DFT results

PBEsol predicts that RhCuSrSb2 in #129 has an E_form of -0.6 eV/atom.
SOGGA gives a neutral V_H center (12-fold site) in trigonal GdH3 (24 atoms per supercell) (remark: doubtful) a spin polarisation near the Fermi level of -24.90 %.
HSE06 predicts that the (001) face of Nb2Ti5 in #15 (t_film = 10.7 Å) (remark: doubtful: the cells may differ in a second way, such as a distortion that only some of them made, so their differences needn't come from the stated change) has a DOS within ~0.2 eV of E_F of 0.771 states/eV per atom.
SOGGA predicts that InGa4AlP4Sb2 in Cm has a mean atomic volume of 23 Å³/atom.
r2SCAN predicts that Ca5BaAs6 in #38 has an average distance d_avg from Ba to the 6 nearest atoms of 3.185 Å.
r²SCANh gives a neutral V_H center in hexagonal LaH3O3 (28 atoms per supercell) a computed maximum bandgap in the neighbourhood of the Fermi energy of 2.620 eV, a computed electronic gap between occupied and empty levels of 2.376 eV, a M_tot per cell of 1 Bohr magnetons and a largest local magnetic moment (spin contribution) of 0.730 Bohr magnetons.
r²SCAN+D3(BJ) gives a Ge_Ga center in GaSc3CN in #164 (1/6 substitution) a DOS within ~0.4 eV of E_F of 0.483 states/eV per atom.
PET-MAD-S 1.6 (machine-learned potential) predicts that Zn2Cu4SiGeS4Te4 in #38 has a v_t (polycrystal) of 2.337 km/s and a Debye temperature from elastic constants of 276.1 K.
r2SCAN predicts that the (001) face of PdLaMg2 in #63 (t_film = 12.4 Å) has an average nearest-neighbor distance of 2.818 Å, a slab thickness d between the centres of the outermost atoms of 11.40 Å and a minimum distance between any two atoms of 2.707 Å.
mBEEF predicts that a Li_V center in D022 Al3V in #139 (1/9 substitution) has a DOS within ~0.4 eV of E_F of 0.247 states/eV per atom.
PBEsol predicts that a neutral V_Si center (site 11 of 15) in SnSi15 in #8 (48 atoms per supercell) has a computed electronic gap between occupied and empty levels of 0.000 eV.
PBEsol gives wurtzite InSb a mean atomic volume of 35 Å³/atom. Experimentally, InSb (F-43m) has a volume of 34.12 Å³/atom (diffraction).
HSE06 gives a Sb_Cu center in wurtzite-stannite ZnCu2SiS4 (1/8 substitution) a lattice parameter a of 7.358 Å, a cell parameter along the b axis of 6.683 Å, a length of lattice vector c of 6.240 Å, a ⟨d_NN⟩ (dopant site, 4-fold coordination) of 2.628 Å and a per-atom volume change ΔV/V_0 of 4.651 %.
r²SCAN+SOC predicts that a neutral La_i center in Al11FeLa in #2 (26 atoms per supercell, pure elements as reference) (remark: doubtful: it includes the strain energy of another functional's geometry) has a formation energy E_f of 4.7 eV.
PBEsol+DMFT gives a neutral Vac_Cs center in V5Cs2O13 in #107 (40 atoms per supercell) (remark: doubtful: differences from other cells or methods may come from unequal k-meshes, smearings or other settings) a max. long-lived d moment (PM state) of 0.824 Bohr magnetons and a largest instantaneous d-shell magnetic moment of 1.639 Bohr magnetons.
LDA predicts that a freestanding sheet of FeSr2O3Br in #129 (1L) has a DOS within ~0.2 eV of E_F of 0.368 states/eV per atom, a spin polarisation near the Fermi level of -75.08 % and a largest local magnetic moment (spin contribution) of 3.452 Bohr magnetons.
PBEsol predicts that the (110) face of CuAg2 in #69 (t_film = 7.6 Å) has a DOS within ~0.2 eV of E_F of 0.291 states/eV per atom.
PBEsol predicts that Ag4Pt7IrZr4 in #12 (dopants close together) (remark: doubtful) has an E(pair) − E(isolated defects) of 0.007 eV.
rVV10 predicts that Sn2S3Te in C2/m (remark: doubtful: it relaxed to a cell whose proportions differ from the given one's by over 8%) has an E_form of -0.4 eV/atom.
HSE06 predicts that AlB2-type VB2 in P6/mmm has a computed bandgap energy of 0.0 eV. In experiments on VB2 (P6/mmm), the band gap is 0 eV (a metal, no gap).
r²SCAN+SOC gives a neutral V_Rh center (site 3 of 4) in Rh9MoTi2 in #123 (48 atoms per supercell, pure elements as reference) (remark: doubtful: it includes the strain energy of another functional's geometry) a formation energy E_f of 2.8 eV.
GAM gives a Ba_Rb center in Rb2TeO2F4 in #87 (1/8 substitution) a ΔE_sub of -1.4 eV.
r2SCAN predicts that wurtzite BP in #186 has a mean atomic volume of 12 Å³/atom. Experimentally, BP (F-43m) has a volume of 11.77 Å³/atom (diffraction).
r²SCAN+SOC predicts that the (110) surface of CoNi5 in P4/mmm (5.2 Å film) (remark: doubtful) has a DOS within ~0.2 eV of E_F of 1.245 states/eV per atom.